PET-OMat-S (machine-learned potential) gives ZrTiO$_{4}$ in C2/m (+1.5% biaxial strain parallel to (010)) a volume per atom of 13.9 Å³/atom.

rev-vdW-DF2 gives Sn$_{2}$SSe in Pmn2$_{1}$ (uniaxial strain ε = -0.5% along [001]) a volume per atom of 26.0 Å³/atom.

GFN1-xTB (tight binding) gives W$_{5}$S$_{6}$Se$_{4}$ in Cm (-0.8% biaxial strain parallel to (001)) a volume per atom of 17.4 Å³/atom.

PBEsol predicts that CuAu-ordered Ga$_{2}$PAs has a volume per atom of 21.8 Å³/atom.

PBEsol gives Al$_{2}$CuSn in C2/m (under 0.5 GPa pressure) a volume per atom of 17.7 Å³/atom.

r2SCAN+rVV10 gives Mo3ReS8 in Pmm2 a volume per atom of 18.0 Å³/atom.

LDA predicts that CuSbTe$_{2}$ in R3m has a volume per atom of 30.3 Å³/atom.

PBE predicts that LuMn4Al8 in I4/mmm has a volume per atom of 14.4 Å³/atom.

PET-OMat-S (machine-learned potential) gives NaLaPd$_{10}$ in P6/mmm a volume per atom of 18.5 Å³/atom.

EAM (force field) gives Ti$_{2}$W$_{5}$ in Fmmm (uniaxial strain ε = +2% along [100]) a volume per atom of 16.5 Å³/atom.

PBE+U gives Hf2TiSiO8 in I-4m2 a volume per atom of 11.7 Å³/atom.

PBE gives GaAlNAs in P3m1 a volume per atom of 16.9 Å³/atom.

PBEsol predicts that 1T-TiTe$_{2}$ has a volume per atom of 25.4 Å³/atom. In the lab, it shows a volume of 26.76 Å³/atom (diffraction).

PBE predicts that SnGeO4 in Cmmm (+1% uniaxial strain along [001]) has a volume per atom of 11.2 Å³/atom.

PBE+D3(BJ) predicts that Hf$_{2}$ZrSnTe$_{8}$ in P2/m has a volume per atom of 29.8 Å³/atom.

PBE gives Hf$_{3}$ZrO$_{8}$ in P$\bar{4}$m2 (uniaxial strain ε = +1% along [100]) a volume per atom of 11.3 Å³/atom.

MACE-MPA-0 (machine-learned potential) gives PtNi$_{3}$In$_{4}$ in R3 a volume per atom of 16.7 Å³/atom.

PET-OMAD-S (machine-learned potential) gives Al$_{4}$PSbAs$_{2}$ in I$\bar{4}$ (+2.4% biaxial strain parallel to (001)) a volume per atom of 24.2 Å³/atom.

PBEsol gives LuMn$_{2}$Si$_{2}$ in I4/mmm a volume per atom of 14.6 Å³/atom.

PBE predicts that In$_{2}$GaAlO$_{6}$ in P$\bar{6}$m2 (+1% biaxial strain parallel to (0001)) has a volume per atom of 11.7 Å³/atom.

PBEsol predicts that hexagonal CdSe (input structure: wurtzite (B4)) has a volume per atom of 28.1 Å³/atom. When CdSe (P63mc) is measured, the volume is 28.05 Å³/atom (diffraction).

PET-MAD-S 1.6 (machine-learned potential) predicts that TaW$_{2}$Mo$_{3}$ in Pm (uniaxial strain ε = +0.75% along [100]) has a volume per atom of 16.2 Å³/atom.

PBE predicts that Ni$_{2}$Al$_{5}$ in P6$_{3}$/mmc has a volume per atom of 14.3 Å³/atom.

PBE+D3(BJ) gives 3R-MoSSe in R3m (-2% biaxial strain in the (0001) plane) a volume per atom of 17.9 Å³/atom.